ZrV2N (P4/nmm) was studied in r2SCAN meta-GGA, where its bulk modulus equals 184 GPa.
Within r2SCAN meta-GGA, ScNH3Cl3 (P-1, #2) is found to have a bulk modulus of 12 GPa.
copper cadmium aluminum sulfide (CuCdAlS3) (Cm, #8) was studied in r2SCAN meta-GGA, where its bulk modulus equals 76 GPa.
Within r²SCAN+rVV10, AuAgTeSe3 (P21/m, #11) is found to have a bulk modulus of 36 GPa.
the Co-Pd compound Co2Pd (I4/mmm, #139) was studied in r2SCAN meta-GGA, where its bulk modulus equals 189 GPa.
Measurements on Li2O2 (P63/mmc) find a bulk modulus of 94.77 GPa (powder, synchrotron XRD in a diamond anvil cell to 57 GPa). hexagonal Li2O2 (P63/mmc) was studied in r2SCAN meta-GGA, where its bulk modulus equals 81 GPa.
samarium copper antimonide (SmCuSb2) (P4/nmm, #129) was studied in r2SCAN meta-GGA, where its bulk modulus equals 75 GPa.
ThRu2Si2 (I4/mmm) was studied in r2SCAN meta-GGA, where its bulk modulus equals 175 GPa.
hafnium tungsten silicide (Hf2WSi2) (P4/mbm, #127) was studied in r2SCAN meta-GGA, where its bulk modulus equals 191 GPa.
the Mn-Fe-Pd-Cd compound MnFePd5Cd (P4/mmm, #123) was studied in r2SCAN meta-GGA, where its bulk modulus equals 157 GPa.
Within r2SCAN meta-GGA, the Mn-Fe-In compound Mn4Fe3In2 (P-1, #2) is found to have a bulk modulus of 94 GPa.
Within r2SCAN meta-GGA, Y2Pd4Ga3 (Cmce) is found to have a bulk modulus of 121 GPa.
tantalum cobalt boride (TaCoB) (Pmmn, #59) was studied in r²SCAN+rVV10, where its bulk modulus equals 290 GPa.
Within r²SCAN+rVV10, TaCd3Hg8Te8S4 (Cm, #8) is found to have a bulk modulus of 43 GPa.
In experiments on MnTbO3 (orthorhombic distorted perovskite, Pnma), the bulk modulus is 188 GPa (powder, 298 K, Birch-Murnaghan fit, synchrotron high-pressure XRD). h-MnTbO3 was studied in r2SCAN meta-GGA, where its bulk modulus equals 168 GPa.
Within r2SCAN meta-GGA, Pt15SiB16 (Cm, #8) is found to have a bulk modulus of 190 GPa.
Al7MnBe8Si8N24 (P1, #1) was studied in r2SCAN meta-GGA, where its bulk modulus equals 209 GPa.
Sc2OsPb (Fm-3m) was studied in r2SCAN meta-GGA, where its bulk modulus equals 121 GPa.
Within r²SCAN+rVV10, Co(ClO4)2 (R-3) is found to have a bulk modulus of 25 GPa.
magnesium vanadium oxide (Mg3V2O8) (R-3m, #166) was studied in r2SCAN meta-GGA, where its bulk modulus equals 126 GPa.
LiCa2NiN2 (Pmmm) was studied in r2SCAN meta-GGA, where its bulk modulus equals 87 GPa.
Within r2SCAN meta-GGA, lithium scandium telluride (LiSc3Te4) (I4/mmm, #139) is found to have a bulk modulus of 57 GPa.
Au2SbS2 (C2/m, #12) was studied in r²SCAN+rVV10, where its bulk modulus equals 33 GPa.
Within r²SCAN+rVV10, Sr2HgZn2P2O14Te2 (P21/c, #14) is found to have a bulk modulus of 72 GPa.